{"compound": "orthorhombic BeAg2I2Br2", "space_group": "Fmm2", "method": "GFN1-xTB (tight binding)", "volume [Å³/atom]": 33.0}
{"compound": "β-Y2Si2O7", "space_group": "C2/m", "system": "-2% biaxial strain in the (001) plane", "method": "r2SCAN meta-GGA", "volume [Å³/atom]": 12.8, "lab value": "unstrained Y2Si2O7 (C2/m): volume 12.91 Å³/atom (100 K, diffraction)"}
{"compound": "Ti6CN5", "space_group": "P-6m2", "method": "PET-OMat-S (machine-learned potential)", "volume [Å³/atom]": 10.0}
{"compound": "orthorhombic CrAu5", "space_group": "Pmmm", "method": "MS0", "volume [Å³/atom]": 16.5}
{"compound": "Ga4As3Bi", "space_group": "P-43m", "method": "PBEsol+D3(BJ)", "volume [Å³/atom]": 24.3}
{"compound": "monoclinic K2CdBr2Cl2", "space_group": "C2/m", "method": "HSE06 hybrid DFT", "volume [Å³/atom]": 31.4}
{"compound": "4H-SiC", "space_group": "P63mc", "system": "-2.4% biaxial strain in the (0001) plane", "method": "DFT-LDA", "volume [Å³/atom]": 9.8, "lab value": "unstrained SiC (R3m): volume 10.36 Å³/atom (diffraction)"}
{"compound": "orthorhombic CsRbLi4BiSb", "space_group": "Pmm2", "system": "at 8 GPa", "method": "HSE06 hybrid DFT", "volume [Å³/atom]": 23.8}
{"compound": "HfTiWPd", "space_group": "P4mm", "method": "r2SCAN meta-GGA", "volume [Å³/atom]": 16.9}
{"compound": "rhombohedral ordered GeSe0.5Te0.5", "space_group": "R3m", "system": "-1.5% uniaxial deformation along [1-100]", "method": "DFT-LDA", "volume [Å³/atom]": 24.7}
{"compound": "tetragonal ZrRu4Al3", "space_group": "P4/mmm", "method": "TM", "volume [Å³/atom]": 14.2}
{"compound": "tetragonal Pd2ZnAl", "space_group": "P4/mmm", "method": "DFT-LDA", "volume [Å³/atom]": 13.4}
{"compound": "orthorhombic InGaMgO4", "space_group": "Imma", "method": "optB88-vdW+U", "volume [Å³/atom]": 11.9}
{"compound": "monoclinic BiSbTe2Cl2", "space_group": "Pm", "method": "vdW-DF3-opt2", "volume [Å³/atom]": 31.7}
{"compound": "AgCuZn2", "space_group": "Pmmn", "method": "DFT (PBEsol)", "volume [Å³/atom]": 13.8}
{"compound": "stishovite (SiO2)", "system": "-2% uniaxial deformation along [100]", "method": "SCAN", "volume [Å³/atom]": 7.7, "lab value": "unstrained SiO2 (P42/mnm): volume 7.76 Å³/atom (diffraction)"}
{"compound": "orthorhombic Sc2ZrAuCu2Al3", "space_group": "Amm2", "method": "DFT (PBEsol)", "volume [Å³/atom]": 17.0}
{"compound": "PtCu", "space_group": "P63/mmc", "method": "MACE-MPA-0 (machine-learned potential)", "volume [Å³/atom]": 14.0}
{"compound": "rhombohedral BiSbAs2", "space_group": "R3m", "system": "+0.5% uniaxial deformation along [1-100]", "method": "optPBE-vdW", "volume [Å³/atom]": 30.1}
{"compound": "K2RhO2F", "space_group": "P-3m1", "method": "DFT (PBEsol)", "volume [Å³/atom]": 13.7}
{"compound": "ZrGe", "space_group": "Cmcm", "system": "-3% biaxial strain in the (001) plane", "method": "SCAN", "volume [Å³/atom]": 18.0}
{"compound": "trigonal Li6OTe2", "space_group": "P-3m1", "method": "DFT (PBEsol)", "volume [Å³/atom]": 16.0}
{"compound": "tetragonal Ga2AlP2Sb", "space_group": "I-4m2", "system": "at 3 GPa", "method": "PET-OMat-S (machine-learned potential)", "volume [Å³/atom]": 22.7}
{"compound": "tetragonal ordered ZrSiTe0.5Se0.5", "space_group": "P4mm", "system": "under biaxial strain of +2% in the (110) plane", "method": "r2SCAN meta-GGA", "volume [Å³/atom]": 21.6}
{"compound": "BaCa2MgSi2O8", "space_group": "P-3", "method": "SevenNet-l3i5 (machine-learned potential)", "volume [Å³/atom]": 12.8, "lab value": "volume 12.38 Å³/atom (diffraction)"}
{"compound": "TaCo2Ga", "space_group": "Fm-3m", "method": "DFT (PBEsol)", "volume [Å³/atom]": 12.7, "lab value": "volume 12.99 Å³/atom (diffraction)"}
{"compound": "zinc-blende GaAs", "space_group": "F-43m", "system": "+1.2% uniaxial strain along [111]", "method": "DFT (PBEsol)", "volume [Å³/atom]": 22.9, "lab value": "unstrained GaAs (F-43m): volume 22.59 Å³/atom (diffraction)"}
{"compound": "rhombohedral BaAg4As2", "space_group": "R-3m", "method": "HSE06 hybrid DFT", "volume [Å³/atom]": 22.3}
{"compound": "trigonal Mg3Zn3Se5Te", "space_group": "P3m1", "method": "vdW-DF3-opt1", "volume [Å³/atom]": 25.3}
{"compound": "trigonal ordered SnSi1.5Ge0.5C2", "space_group": "P3m1", "system": "-0.5% uniaxial deformation along [11-20]", "method": "r2SCAN meta-GGA", "volume [Å³/atom]": 14.5}
{"compound": "trigonal In3Al2GaSb6", "space_group": "P31m", "system": "under biaxial strain of +1.5% in the (0001) plane", "method": "DFT (PBEsol)", "volume [Å³/atom]": 32.4}
{"compound": "RhNiIn2", "space_group": "Fm-3m", "method": "r2SCAN meta-GGA", "volume [Å³/atom]": 15.9}